Simulation summary

Ta2IrAl3 [P63/mmc, #194]
functional: r2SCAN
volume: 15.2 Å³/atom

C28H32MnN10O8 [P-1]
functional: r2SCAN+rVV10
volume: 9.4 Å³/atom

CaAtF [P4/nmm]
functional: r2SCAN+rVV10
volume: 25.3 Å³/atom

CrCo5Ir6 [Immm, #71]
functional: r2SCAN
volume: 12.9 Å³/atom

CoIr2 [P-62m, #189]
functional: r2SCAN
volume: 13.2 Å³/atom

Y6CrSb2 [P-62m]
functional: r2SCAN+rVV10
volume: 28.1 Å³/atom

TiTaNb14 [Cmmm, #65]
functional: r2SCAN
volume: 18.0 Å³/atom

Mn2CoRh [Imm2, #44]
functional: r2SCAN
volume: 13.2 Å³/atom

Ta4C3 [R3m, #160]
functional: r2SCAN
volume: 12.3 Å³/atom

Tl2HgSn3Cl8 [R3m, #160]
functional: r2SCAN+rVV10
volume: 34.7 Å³/atom

ThSbSe [P4/nmm]
functional: r2SCAN+rVV10
volume: 26.6 Å³/atom

BaAgAs [I41md, #109]
functional: r2SCAN+rVV10
volume: 27.4 Å³/atom
experiment: BaAgAs (P63/mmc): volume = 27.32 Å³/atom (diffraction)